Computed values

Q: What does GGA-PBEsol give for ilmenite-type LiNbO3 (space group R-3) (remark: doubtful: it includes the strain energy of another functional's geometry)?
A: The ΔEf is -2.61 eV/atom.
When LiNbO3 (R3c) is measured, the formation enthalpy is -1338 kJ/mol, or -2.774 eV/atom.

Q: What does SevenNet-0 (machine-learned potential) give for B2 YZn (remark: without LO-TO splitting)?
A: The top zone-centre optical mode is 110 1/cm.

Task: estimate the r²SCAN result for monoclinic Pd4SiGe3 (space group Pm) (10 GPa).
Answer: unit-cell parameter a 5.661 Å, unit-cell parameter b 3.419 Å, c 6.155 Å, mass density 9.362 g/cm3, mean distance to the closest neighbouring atom 2.452 Å and min. Ge–1NN distance 2.467 Å

Q: What does GGA-PBEsol give for tetragonal NaScMn2O6 (space group I-42m) (remark: not the ground state; doubtful: it includes the strain energy of another functional's geometry)?
A: The ΔEf is -2.07 eV/atom.

Q: What does Stillinger-Weber (force field) give for trigonal CdZn3S2Se2 (space group P3m1) (uniaxial strain ∥ [1-100]: -2.4%)?
A: The volume is 22.2 Å³/atom.

Q: What does PET-OMAD-S (machine-learned potential) give for luzonite-type In3GaAs4 (space group P-43m) (uniaxial strain ∥ [110]: -4.5%)?
A: The strain energy is 13.16 meV/atom and the uniaxial stress (+ tensile, − compressive) is -3.508 GPa.

Q: What does PBE+D4 give for β-In2Se3 (under biaxial strain of +3% in the (0001) plane)?
A: The average DOS within approximately ±0.2 eV of the Fermi level is 0.124 states/eV per atom.

Task: estimate the SevenNet-l3i5 (machine-learned potential) result for tetragonal Pb4SnSe5 (space group I4/mmm) (under biaxial strain of +1.2% in the (001) plane).
Answer: volume 30.3 Å³/atom

Q: What does GGA-PBE give for cubic Li3TlTe3 (space group Pm-3m) (under biaxial strain of +1% in the (111) plane)?
A: The average DOS within approximately ±0.2 eV of the Fermi level is 0.440 states/eV per atom, the strain energy is 0.527 meV/atom and the average in-plane stress (tensile positive) is 0.249 GPa.

Task: estimate the PET-OMat-S (machine-learned potential) result for tetragonal Fe3Co3Cd2C2 (space group P4mm).
Answer: arithmetic mean of the Voigt and Reuss shear moduli 79.91 GPa, E_VRH 208.0 GPa, elastic stiffness c11 308.1 GPa, elastic stiffness c12 112.6 GPa, elastic stiffness c13 107.1 GPa and elastic stiffness c33 304.9 GPa

Q: What does GFN1-xTB (tight binding) give for WMoSe4 (space group P-6m2)?
A: The volume is 19.4 Å³/atom.

Task: estimate the PBEsol+D3 result for rhombohedral KLaTe2 (space group R-3m) (uniaxial strain ∥ [1-100]: -3%).
Answer: calculated bandgap energy 1.35 eV

Q: What does GGA-PBE give for orthorhombic ZrVW (space group Imma) (under biaxial strain of +1.2% in the (010) plane)?
A: The unit-cell parameter a is 5.374 Å, the unit-cell parameter b is 5.249 Å, the c is 7.569 Å, the mass density is 10.14 g/cm3, the mean distance to the closest neighbouring atom is 2.795 Å and the min. Zr–1NN distance is 3.096 Å.

Q: What does GW (G₀W₀@LDA) give for CsCl-type KI?
A: The calculated bandgap energy is 5.09 eV.
As measured, KI (rocksalt, Fm-3m) has a band gap of 6.3 eV (80 K, direct, Γ15(3/2)-Γ1 interband threshold, optical absorption).

Q: What does PET-OMat-S (machine-learned potential) give for CaF2-type CoSi2?
A: The arithmetic mean of the Voigt and Reuss shear moduli is 79.46 GPa, the E_VRH is 207.5 GPa, the elastic stiffness c11 is 253.7 GPa, the elastic stiffness c12 is 140.0 GPa and the elastic stiffness c44 is 99.45 GPa.
In the lab, it shows a Young's modulus of 160 GPa, a C11 of 225 GPa (single crystal, 298 K, ultrasonic), a C12 of 138 GPa (single crystal, 298 K, ultrasonic) and a C44 of 84 GPa (single crystal, 298 K, ultrasonic).

Task: estimate the GGA-PBE result for rhombohedral Hf2ZrTi2N5 (space group R-3m) (uniaxial strain ∥ [0001]: +1.5%).
Answer: mean lateral strain ε_lat -0.426 %

Task: estimate the PET-OMat-S (machine-learned potential) result for monoclinic PdPtGeSi (space group Pm).
Answer: arithmetic mean of the Voigt and Reuss shear moduli 52.42 GPa and E_VRH 139.8 GPa

Q: What does DFT-LDA give for rhombohedral InGa4As2Sb3 (space group R3m) (remark: doubtful)?
A: The average DOS within approximately ±0.2 eV of the Fermi level is 0.029 states/eV per atom.

Task: estimate the GGA-PBE result for GeSb2S4 (space group I-4m2) (at 1 GPa).
Answer: ΔV/V -1.658 %

Q: What does PBE+D3(BJ) give for SiO2 (space group I41/amd) (at 8 GPa)?
A: The H − H(Ibam) is -404.8 meV/atom.

Q: What does GGA-PBEsol give for TaNS (space group C2/m)?
A: The volume is 18.7 Å³/atom.

Task: estimate the PBE+D3(BJ) result for 4H-SnS2 (space group P6_3mc) (under biaxial strain of -0.8% in the (0001) plane).
Answer: perpendicular strain ε⊥ along the (0001) normal 0.617 %

Q: What does HSE give for a sheet of BiSbI6 (-0.8% biaxial strain in its plane)?
A: The electron affinity (EA) is 3.68 eV.

Task: estimate the GGA-PBE result for monoclinic Ir2GeSi (space group P2_1) (remark: doubtful).
Answer: average DOS within approximately ±0.2 eV of the Fermi level 0.117 states/eV per atom

Q: What does GGA-PBEsol give for Sr2HfSnO6 (space group P4/mmm)?
A: The ΔEf is -2.90 eV/atom.

Q: What does GGA-PBE give for orthorhombic TiPdSi2 (space group Pmn2_1) (uniaxial strain ∥ [001]: -0.5%)?
A: The average DOS within approximately ±0.2 eV of the Fermi level is 0.419 states/eV per atom.

Task: estimate the PET-OMAD-S (machine-learned potential) result for tetragonal K2SnCl6 (space group P4/mnc).
Answer: volume 27.5 Å³/atom
In the lab, it shows a volume of 27.61 Å³/atom (diffraction).

Q: What does GGA-PBEsol give for fluorite-type NiSi2 (uniaxial strain ∥ [001]: -2%) (remark: without LO-TO splitting)?
A: The top zone-centre optical mode is 355 1/cm.

Q: What does r2SCAN+rVV10 give for SrSnBr4 (space group P4/nmm)?
A: The directionally averaged hole effective mass (harmonic mean) is 1.047 m_0.

Q: What does GGA-PBE give for tetragonal HfO2 (space group P4_2/nmc) (2 GPa) (remark: doubtful)?
A: The wavenumber of the lowest-lying optical phonon at the Brillouin zone centre (negative if imaginary) is 83.43 1/cm.

Task: estimate the revTPSS result for monoclinic Hf2Ti2CN3 (space group Cm) (remark: doubtful: it includes the strain energy of another functional's geometry).
Answer: ΔEf -1.65 eV/atom

Task: estimate the r²SCAN result for Li2AlInTe4 (space group I-4).
Answer: unit-cell parameter a 6.435 Å, c 12.25 Å, mass density 4.361 g/cm3 and mean distance to the closest neighbouring atom 2.686 Å